Calculated properties

DFT-PBEsol run on C1 Ge2 Pb2 Sn1 (space group I-4m2) finished: cell volume per atom = 26.0 Å^3/atom
DFT (r2SCAN) run on Fr1 Sc1 Se2 (space group R-3m) finished: cell volume per atom = 30.1 Å^3/atom
DFT (r2SCAN) run on Bi1 Na2 Te4 Y1 (space group P2/m), biaxial ε_∥ = -2%, (100) plane finished: cell volume per atom = 31.7 Å^3/atom
DFT-PBEsol run on Co1 Ir7 (space group Fm-3m) finished: cell volume per atom = 13.7 Å^3/atom
HSEsol run on Ga3 Mg3 Pt2 Zn1 (space group P-62m) finished: cell volume per atom = 15.9 Å^3/atom
DFT (r2SCAN) run on Au4 Ba1 Sr1 (space group C2/m) finished: cell volume per atom = 26.9 Å^3/atom
DFT (LDA) run on Bi1 Mg1 Rb1 (space group P4/nmm), biaxial ε_∥ = -0.75%, (110) plane finished: cell volume per atom = 33.0 Å^3/atom
hybrid DFT (HSE06) run on Co1 Sc1 Zn1 Zr1 (space group P4mm) finished: cell volume per atom = 17.8 Å^3/atom
WC run on In1 Ni1 Y1 (space group P-62m) finished: cell volume per atom = 19.3 Å^3/atom
GFN1-xTB (tight binding) run on As4 Ga5 P1 (space group Imm2) finished: cell volume per atom = 23.7 Å^3/atom
r²SCAN+SOC run on Ba1 Ca1 Mg1 (space group P4/nmm) finished: cell volume per atom = 42.4 Å^3/atom
DFT-PBEsol run on Cu1 Rb1 Te1 (space group P6_3/mmc) finished: cell volume per atom = 30.0 Å^3/atom
DFT (r2SCAN) run on BaSr2Pd6Sn3 (space group C2/m) finished: cell volume per atom = 24.7 Å^3/atom
B3PW91 run on As1 B2 N1 (space group P-4m2), at 2 GPa finished: cell volume per atom = 9.4 Å^3/atom
PET-OMAD-S (machine-learned potential) run on Cd4 Hg1 Se1 Te4 (space group Imm2) finished: cell volume per atom = 33.1 Å^3/atom
optPBE-vdW run on Au1 Ge1 La1 (space group P-6m2) finished: cell volume per atom = 24.6 Å^3/atom [observed: Au1 Ge1 La1 (P63mc): volume 23.45 Å³/atom (diffraction)]
r²SCAN+D3(BJ)-ATM run on C2 Nb1 Ta1 W2 (space group Pm) finished: cell volume per atom = 13.1 Å^3/atom
r²SCAN+SOC run on C3 N2 Ti6 (space group C2/m) finished: cell volume per atom = 10.8 Å^3/atom
PET-OMat-S (machine-learned potential) run on B1 Co2 In2 La1 (space group P4/mmm) finished: cell volume per atom = 17.6 Å^3/atom
MACE-MPA-0 (machine-learned potential) run on ZrSi2 (zirconium disilicide) (space group I4/mmm) finished: cell volume per atom = 16.4 Å^3/atom [observed: ZrSi2 (Cmcm): volume 16.79 Å³/atom (diffraction)]
DFT (LDA) run on In3AlSbAs3 (space group Amm2) finished: cell volume per atom = 27.5 Å^3/atom
DFT-PBEsol run on Al1 Ca1 Sr2 (space group P4mm) finished: cell volume per atom = 37.7 Å^3/atom
DFT-PBEsol run on Ga1 Ge1 Ni2 (space group P6_3/mmc) finished: cell volume per atom = 12.8 Å^3/atom
MACE-MPA-0 (machine-learned potential) run on Ba2 La1 O6 Ta1 (space group C2/m) finished: cell volume per atom = 16.6 Å^3/atom
PET-OMAD-S (machine-learned potential) run on Sc4 Se3 Si1 (space group I4/mmm), -1% [100] uniaxial strain finished: cell volume per atom = 19.5 Å^3/atom
PET-OMat-S (machine-learned potential) run on Ag2 Bi1 Br6 Na1 (space group R3) finished: cell volume per atom = 31.3 Å^3/atom
DFT (r2SCAN) run on Al1 In1 La1 Y1 (space group F-43m) finished: cell volume per atom = 27.3 Å^3/atom
DFT (r2SCAN) run on C2 Nb2 Ti1 (space group Immm) finished: cell volume per atom = 12.9 Å^3/atom
r²SCAN+D3(BJ)-ATM run on As1 V1 Zr1 (space group I4/mmm) finished: cell volume per atom = 16.5 Å^3/atom
r²SCAN+SOC run on PtGe (space group R-3m) finished: cell volume per atom = 17.5 Å^3/atom [observed: PtGe (Pnma): volume 16.08 Å³/atom (diffraction)]
vdW-DF-cx run on Cd1 Sc2 (space group P6_3/mmc) finished: cell volume per atom = 22.1 Å^3/atom
hybrid DFT (HSE06) run on Ga5 N4 Sb1 (space group R3m) finished: cell volume per atom = 14.4 Å^3/atom